DFT results

| compound | symmetry | observed | method | volume [Å³ per atom] |
|---|---|---|---|---|
| (SBr3)(BBr4) | Pc | - | r2SCAN+rVV10 | 31 |
| ThIrCl (thorium iridium chloride) | P4/nmm | - | r2SCAN+rVV10 | 23 |
| Rb$_{2}$AuAs (rubidium gold arsenide) | Cmcm | - | r2SCAN | 33 |
| GeO2 | I4132 | GeO2 (P42/mnm): volume 9.23 Å³/atom (diffraction) | PBE | 32 |
| Li$_{5}$FeN$_{3}$ (lithium iron nitride) | C2/m | - | r2SCAN | 9 |
| Y$_{4}$Se$_{3}$ (yttrium selenide) | Pm-3m | - | r2SCAN | 26 |
| intermetallic FeOs$_{3}$ | P6$_{3}$/mmc | - | r2SCAN | 13 |
| CaAl$_{2}$Ge$_{2}$ (calcium aluminum germanide) | P-3m1 | volume 21.68 Å³/atom (293 K, diffraction) | r2SCAN | 22 |
| Na$_{2}$PtS$_{3}$ (sodium platinum sulfide) | C2/m | - | HSE06 | 19 |
| Tl$_{3}$Co$_{4}$F$_{13}$ (thallium cobalt fluoride) | I4/mmm | - | r2SCAN | 13 |
| K$_{3}$H(BH$_{4}$)$_{2}$ | P-3m1 | - | r2SCAN+rVV10 | 13 |
| SbSF | Cc | - | r2SCAN+D4 | 21 |
| Cs$_{2}$AgBiCl$_{6}$ double perovskite | Fm-3m | volume 31.43 Å³/atom (293 K, diffraction) | HSEsol | 31 |
| Cs$_{3}$CuBr$_{2}$F$_{3}$ | P2/m | - | r2SCAN | 27 |
| Mg$_{3}$NiCuSb$_{3}$ (magnesium nickel copper antimonide) | P3m1 | - | r2SCAN | 21 |
| orthorhombic perovskite CaHfO$_{3}$ | - | - | r2SCAN | 13 |
| RbTiF₅ | P6₃/m, no. 176 | - | r2SCAN+U | 17 |
| cubic FeZrF$_{6}$ | - | - | PBE | 17 |
| Li$_{7}$Sc$_{3}$Zr$_{3}$S$_{13}$ (lithium scandium zirconium sulfide) | P3m1 | - | r2SCAN | 18 |
| BaCu$_{2}$O$_{2}$ (barium copper oxide) | I-42d | BaCu2O2 (I41/amd): volume 16.48 Å³/atom (diffraction) | r2SCAN | 20 |
| NaMnH$_{3}$ (sodium manganese hydride) | Pm-3m | - | r2SCAN | 10 |
| NiFeVO$_{4}$ (nickel iron vanadium oxide) | Imma | - | r2SCAN | 10 |
| Sr$_{3}$CaB$_{8}$O$_{16}$ | P2 | - | r2SCAN | 12 |
| Ba$_{3}$Al$_{2}$Ge$_{3}$ (barium aluminum germanide) | P-62m | - | r2SCAN | 31 |